* Sc3C2F (P-3m1), P-3m1 configuration, 17% heteroatomic pairs: LDA average DOS within approximately ±0.4 eV of the Fermi level 0.531 states/eV per atom
* NaTi2CAs (P4mm), uniaxially strained by -1.2% along [100]: PBEsol lattice parameter c 5.867 Å, crystal density 3.599 g/cm3, average distance from each atom to its closest neighbor 2.249 Å, minimum distance from C to its nearest neighbors 2.063 Å, first-shell C bond distance (max.) 2.086 Å, average Poisson strain 0.451 %
* RhCoCuNi (C2): r2SCAN (remark: doubtful: it includes the strain energy of another functional's geometry) total energy with respect to the Pmm2 configuration with 50% unlike-atom pairs -24.43 meV/atom
* Sc2RuFeO6 (R3): WC cell volume per atom 10.8 Å3/atom
* InGa2AlP4 (Cm): revPBE (remark: doubtful: it includes the strain energy of another functional's geometry) formation energy from the elements -0.38 eV/atom
* AuZn3 (Pm-3m), in the unit cell of AuCu3: LDA (VWN) (remark: doubtful) average DOS within approximately ±0.2 eV of the Fermi level 0.224 states/eV per atom
* MoRu (P-6m2), pressure: 2.5 GPa: rev-vdW-DF2 (remark: without LO-TO splitting) highest-frequency Γ mode without LO–TO splitting 172 cm^-1
* Li6PAs (P-6m2), biaxially strained by +4.5% in the (10-10) plane: HSE06@PBE computed Eg (direct) 2.124 eV
* NaCuClBr (R3m): PBE unit cell dimension a 4.051 Å, lattice parameter c 19.09 Å
* AlBN2 (P-6m2): LDA computed Eg (direct) 1.741 eV
* copper aluminum oxide (CuAlO2) (R3m), pressure: 1.5 GPa: PBE+D3 cell volume per atom 11.1 Å3/atom [lab value: CuAlO2 (R-3m) at ambient pressure: volume 10.04 Å³/atom (diffraction)]
* Rb2PbO3 (Cmcm): PBE (remark: doubtful) directional harmonic mean hole mass ⟨1/mh*⟩⁻¹ 2.382 m_e